AlIn$_{5}$PAs$_{5}$ in Pm; GGA-PBEsol; atomic volume: 26.7 A^3/atom
CoNi4Cu5 in P-6m2, -1.5% biaxial strain in the (0001) plane; GGA-PBEsol; atomic volume: 10.6 A^3/atom
Ti4C3N in R-3m; GGA-PBE; atomic volume: 10.1 A^3/atom
HfZr3N4 in P4/mmm; GGA-PBEsol; atomic volume: 11.7 A^3/atom
magnesium hafnium oxide MgHf$_{2}$O$_{5}$ in Cmcm, uniaxially strained by +1.5% along [001]; PET-OMat-S (machine-learned potential); atomic volume: 13.6 A^3/atom
potassium magnesium nickel fluoride KMgNiF$_{6}$ in Imma; PBE+U; atomic volume: 14.9 A^3/atom
lanthanum cobalt carbide LaCo$_{2}$C$_{2}$ in I4/mmm; GGA-PBE; atomic volume: 12.3 A^3/atom
CuGe3Te4 in Cmmm, -0.8% uniaxial strain along [001]; CHGNet 0.3.0 (machine-learned potential); atomic volume: 25.4 A^3/atom
indium gallium antimonide InGaSb$_{2}$ in Cm, ordered, space group Cm; r²SCAN; atomic volume: 32.0 A^3/atom
lithium titanium oxide Li$_{8}$TiO$_{6}$ in R$\bar{3}$; rigid-ion Morse (force field); atomic volume: 8.5 A^3/atom
KLaZr2Se6 in P4/mmm, at 1.5 GPa; r²SCAN; atomic volume: 27.8 A^3/atom
β-MgPd3 in Pm-3m; EAM (force field); atomic volume: 16.0 A^3/atom
zirconium diphosphide (ZrP$_{2}$) in P6/mmm; PET-OMAD-S (machine-learned potential); atomic volume: 15.9 A^3/atom; vs experiment: ZrP2 (Pnma): volume 16.69 Å³/atom (diffraction)
scandium tantalum oxide Sc$_{3}$TaO$_{7}$ in C222$_{1}$, (001) biaxial strain, ε = +2%; GGA-PBE; atomic volume: 12.3 A^3/atom
magnesium cadmium oxide Mg$_{2}$Cd$_{3}$O$_{5}$ in I$\bar{4}$m2; PBE+D3(BJ); atomic volume: 14.8 A^3/atom
potassium tantalum niobium oxide K$_{2}$TaNbO$_{6}$ in R3m; GGA-PBEsol; atomic volume: 12.9 A^3/atom
ruthenium silicide RuSi$_{2}$ in Fm$\bar{3}$m; GGA-PBE; atomic volume: 15.4 A^3/atom
Sr2Pd5Cd5 in P-6m2; PET-OMAD-S (machine-learned potential); atomic volume: 20.7 A^3/atom
Cd$_{3}$SeTe$_{2}$ in I$\bar{4}$m2, uniaxially strained by -2.4% along [100]; GGA-PBEsol; atomic volume: 31.9 A^3/atom
titanium molybdenum sulfide TiMoS$_{4}$ in P$\bar{6}$m2, P = 2 GPa; LDA; atomic volume: 16.7 A^3/atom
lithium titanium silicate (Li$_{2}$TiSiO$_{5}$) in P4/nmm, (001) biaxial strain, ε = +0.75%; PET-OMat-S (machine-learned potential); atomic volume: 10.5 A^3/atom
magnesium telluride (MgTe) in Fm$\bar{3}$m; PBE+D3(BJ); atomic volume: 25.3 A^3/atom; vs experiment: MgTe (P63mc): volume 33.00 Å³/atom (diffraction)
Hf2Ta3WC6 in Cm, +2% biaxial strain in the (001) plane; SevenNet-0 (machine-learned potential); atomic volume: 11.7 A^3/atom
ZnCd2Hg3S3Te3 in Cm, -1% biaxial strain in the (001) plane; LDA; atomic volume: 27.6 A^3/atom